tetragonal ZnCl2 (312) in I-42d, no. 122 by r²SCAN+rVV10 => surface energy 0.45 J/m2
orthorhombic NaRu2O4 (001) in Pnma, no. 62 by DFT-r2SCAN => surface energy 1.16 J/m2
Mg2CoZn3 in R-3m, (02-21) surface by DFT-r2SCAN => work function 4.02 eV
tetragonal YBi2O4Br in P4/mmm, no. 123 by the Bethe-Salpeter equation for an X-ray absorption spectrum (on r²SCAN's bands) => cross-section at the first peak of the O K edge by the Bethe-Salpeter equation 2.12 Mb
rhombohedral InSb3Se6 in R3m, no. 160 by DFT-HSE06 => theoretical band gap 0.54 eV
orthorhombic Ba6Ga3O in Cmc2_1, no. 36 by Meep, on r²SCAN => wire-grid extinction ratio at 248 nm 11.8 dB, wire-grid transmittance at 248 nm 36 %
NaCl-type ThSb by r²SCAN+rVV10 => bulk modulus 87 GPa [lab value: bulk modulus = 84 GPa (high-pressure X-ray diffraction)]
orthorhombic Ba2PrAlSe5 in Cmc2_1, no. 36 by DFT-HSE06 (remark: 4f levels left out) => theoretical least direct gap 2.46 eV
InWO4 in C2/m by DFT-r2SCAN => density 8.41 g/cm³, cohesive energy 5.68 eV/atom
monoclinic Cu2HgSiSe3S (110) in Cm, no. 8 by r²SCAN+rVV10 => surface energy 0.53 J/m2
orthorhombic Ca2GeO4 in Pnma, no. 62 by r²SCAN0 => static dielectric constant 7.3
rhombohedral LaGaSe2 (0001) in R-3m, no. 166 by DFT-r2SCAN (remark: may be polar) => surface energy 0.66 J/m2